{"formula": "TiNbO4", "sg": "I-4m2", "case": "(100) facet, 7.8 Å film", "xc": "r2SCAN meta-GGA", "DOS near EF (about ±0.2 eV) [states/eV per atom]": 0.258, "spin polarization around the Fermi energy [%]": 13.65, "largest single-site spin moment (m_max) [μ_B]": 0.311}
{"formula": "fluorite-type CoSi2", "sg": "Fm-3m", "case": "(111) facet, 12.3 Å film", "xc": "DFT-LDA", "DOS near EF (about ±0.2 eV) [states/eV per atom]": 0.517}
{"formula": "Cu2SnBi", "sg": "P-6m2", "xc": "MS2", "remark": "doubtful", "average Fermi velocity [10⁵ m/s]": 8.481}
{"formula": "YSc2InN4", "sg": "P2/m", "case": "neutral Y-on-In antisite, 32-atom cell", "xc": "r2SCAN meta-GGA", "average outward displacement of the defect's nearest neighbors [angstrom]": 0.007, "displacement d_max of the most displaced host atom [angstrom]": 0.034}
{"formula": "InGaAl2N4", "sg": "I-4", "case": "(100) facet, 6.8 Å film", "xc": "HSEsol", "E_vac − E_CBM [eV]": 4.46}
{"formula": "wurtzite GaSb", "sg": "P6_3mc", "xc": "DFT (PBE)", "remark": "doubtful: the gap is so narrow that the bands may be crossed or inverted", "calculated bandgap energy [eV]": 0.14, "observed": "GaSb (P63mc): band gap = 0.84 eV (nanostructure, monochromated valence EELS onset)"}
{"formula": "TaNbO5", "sg": "P2/m", "case": "hydrogen substitutional on oxygen (HO) (site 2 of 6), 1 in 20", "xc": "DFT (PBEsol)", "substitution energy E_sub [eV]": 4.44}
{"formula": "anti-Ruddlesden–Popper Ca4As2O", "sg": "I4/mmm", "xc": "HSE06 hybrid DFT", "calculated Eg^dir [eV]": 2.189}
{"formula": "MgBe2As2", "sg": "P-3m1", "case": "(11-20) facet, 11.3 Å film", "xc": "r2SCAN meta-GGA", "ionisation energy [eV]": 4.75}
{"formula": "Al2NP", "sg": "P3m1", "case": "sulfur substitutional on nitrogen (SN), 1 in 9", "xc": "PBE+D3(BJ)", "remark": "doubtful: it includes the strain energy of another functional's geometry", "substitution energy E_sub [eV]": 0.18}
{"formula": "Mg4S3Te", "sg": "P3m1", "case": "iodine substitutional on tellurium (ITe), 1 in 4", "xc": "LAK", "calculated widest gap in the density of states around EF [eV]": 1.006, "calculated E_LUMO − E_HOMO [eV]": 0.602}
{"formula": "tetragonal WSi2", "case": "(001) facet, 3.9 Å film", "xc": "PW91", "work function Φ [eV]": 4.50, "observed": "WSi2 (I4/mmm): work function = 4.7 eV (approximate mid-value of reported values)"}
{"formula": "Au", "sg": "Fm-3m", "case": "(111) surface, 11.8 Å film", "xc": "DFT (PBEsol)", "work function Φ [eV]": 5.32, "observed": "work function = 5.3 eV (single crystal, (111) face)"}
{"formula": "rocksalt InSe", "sg": "Fm-3m", "case": "antimony substitutional on indium (SbIn), 1 in 16", "xc": "DFT (PBEsol)", "DOS near EF (about ±0.4 eV) [states/eV per atom]": 0.446}
{"formula": "MoB4", "sg": "Immm", "case": "carbon substitutional on boron (CB), 1 in 20", "xc": "PET-MAD-S 1.6 (machine-learned potential)", "substitution energy E_sub [eV]": 1.74}
{"formula": "CoAgAl2", "sg": "P4/mmm", "case": "(110) surface, 8.1 Å film", "xc": "DFT (PBEsol)", "remark": "doubtful", "spin polarization around the Fermi energy [%]": -6.20}
{"formula": "Mg3ZnO4", "sg": "Pm-3m", "case": "neutral zinc vacancy (VZn), 32-atom cell", "xc": "DFT (PBEsol)", "average outward displacement of the defect's nearest neighbors [angstrom]": 0.143, "displacement d_max of the most displaced host atom [angstrom]": 0.143}
{"formula": "B2 NiAl", "sg": "Pm-3m", "case": "(110) facet, 16.2 Å film", "xc": "DFT (PBEsol)", "DOS near EF (about ±0.2 eV) [states/eV per atom]": 0.482}
{"formula": "Nb3W2Mo", "sg": "P3m1", "case": "(11-20) facet, 4.6 Å film", "xc": "DFT (PBE)", "surface energy per unit area [J m⁻²]": 2.62}
{"formula": "CrB-type NbB", "sg": "Cmcm", "case": "(001) facet, 9.5 Å film", "xc": "vdW-DF-C09", "DOS near EF (about ±0.2 eV) [states/eV per atom]": 0.297}
{"formula": "Cd2SSe", "sg": "R3m", "case": "(11-20) surface, 4.3 Å film", "xc": "DFT (PBE)", "E_vac − E_CBM [eV]": 3.88}
{"formula": "Cd4Hg4TeS3Se4", "sg": "R3m", "xc": "DFT (PBEsol)", "calculated density [g/cc]": 6.652, "avg. NN distance rNN [angstrom]": 2.594, "a-axis lattice constant [angstrom]": 8.595, "unit-cell parameter c [angstrom]": 20.98, "mean nearest-neighbour (NN) distance of sulfur for a coordination number of 4 [angstrom]": 2.563, "mean nearest-neighbour (NN) distance of tellurium for a coordination number of 4 [angstrom]": 2.761}
{"formula": "monoclinic Li2SO4", "case": "(100) facet, 8.1 Å film", "xc": "r2SCAN meta-GGA", "ionisation energy [eV]": 7.47}
{"formula": "hexagonal GaN", "case": "(10-10) facet, 11.2 Å film", "xc": "MS2", "ionisation energy [eV]": 5.78, "observed": "GaN (P63mc): ionisation energy = 7.5 eV (p-type; sum of electron affinity and band gap)"}
{"formula": "NbSe2", "sg": "P6_3/mmc", "case": "ultrathin sheet, 3 layers", "xc": "SCAN", "work function Φ [eV]": 5.66, "observed": "NbSe2 (P63/mmc): work function = 5.9 eV"}
{"formula": "GaAlAs2", "sg": "P3m1", "case": "neutral gallium vacancy (VGa) (site 1 of 3), 36-atom cell, from the pure elements", "xc": "r2SCAN meta-GGA", "remark": "doubtful", "E_form [eV]": 3.90}
{"formula": "NbTiS4", "sg": "Pmn21", "xc": "DFT (PBE)", "calculated bandgap energy [eV]": 0.00}
{"formula": "zeta-Nb4C3", "case": "(11-20) facet, 4.7 Å film", "xc": "DFT (PBE)", "remark": "doubtful: it includes the strain energy of another functional's geometry", "surface energy per unit area [J m⁻²]": 3.04}
{"formula": "Mg2CdHg3S6", "sg": "Cm", "xc": "r2SCAN meta-GGA", "mean nearest-neighbour (NN) distance of cadmium for a coordination number of 4 [angstrom]": 2.555, "mean nearest-neighbour (NN) distance of magnesium for a coordination number of 4 [angstrom]": 2.463}
{"formula": "Al3AsSb2", "sg": "P3m1", "xc": "DFT (PBEsol)", "bulk elastic modulus [GPa]": 58}
{"formula": "Y2ScAlN4", "sg": "P2/m", "case": "neutral antisite aluminum on the yttrium sublattice (AlY) (site 1 of 2), 32-atom cell, from the pure elements", "xc": "RPBE", "remark": "doubtful: it includes the strain energy of another functional's geometry", "E_form [eV]": 1.50}
{"formula": "zincblende BeS", "xc": "r2SCAN meta-GGA", "atomic volume [Å^3/atom]": 14.4}